We ran r2SCAN on MnHfF$_{6}$ (space group Fm$\bar{3}$m) and found that its volume is 17 Å³ per atom.
When the (101) face of Na$_{2}$BSO$_{4}$F$_{3}$ (space group P$\bar{1}$) is calculated with r2SCAN, the surface energy is 0.3 J/m².
When CuNbO$_{3}$F (space group P$\bar{1}$) is calculated with r2SCAN, the volume is 12 Å³ per atom. Experimentally, it has a volume of 12.44 Å³/atom (diffraction).
When Hf$_{3}$GaC$_{2}$ (space group P6$_{3}$/mmc) is calculated with r2SCAN, the bulk modulus is 170 GPa.
When Y2PtSn (space group P21/m) is calculated with r2SCAN+rVV10, the magnetic moment is 0.0 μB per atom.
When AlSiO3 (space group P-31m) is calculated with r2SCAN+rVV10, the shear modulus is 97 GPa and the Young's modulus is 243 GPa.
When YMg$_{3}$Pd (space group P2$_{1}$/m) is calculated with r2SCAN, the volume is 22 Å³ per atom.
We ran HSE06 on Na2PtH6 (space group Fm-3m) and found that its bulk modulus in HSE06 is 24 GPa, its shear modulus in HSE06 is 17 GPa and its Young's modulus in HSE06 is 41 GPa.
We ran r2SCAN on Ba$_{3}$RuO$_{6}$ (space group P2$_{1}$/c) and found that its formation energy is -2.3 eV per atom.
We ran the RPA on formation and cohesion (on r2SCAN's orbitals) on Bi2Al2Te5 (space group P-3m1) and found that its cohesive energy by the RPA is 2.79 eV per atom and its formation energy by the RPA is -0.287 eV per atom.
We ran PBEsol on Sc$_{6}$Ni$_{2}$Si (space group Immm) and found that its bulk modulus is 84 GPa.
We ran r2SCAN+rVV10 on the (20$\bar{2}$1) face of CaCd$_{2}$As$_{2}$ (space group P$\bar{3}$m1) and found that its surface energy is 0.8 J/m².
When the (100) surface of KSrCeSbO6 (space group F-43m) is calculated with r2SCAN, the surface energy is 1.2 J/m².
We ran r2SCAN+U on La$_{7}$Mo$_{7}$O$_{30}$ (space group R$\bar{3}$) and found that its shear modulus is 55 GPa and its Young's modulus is 143 GPa.
When the (331) face of Ti$_{3}$Zn$_{3}$C (space group Fd$\bar{3}$m) is calculated with r2SCAN, the surface energy is 2.2 J/m².
When PbY$_{2}$F$_{8}$ (space group C2/m) is calculated with r2SCAN, the formation energy is -3.9 eV per atom.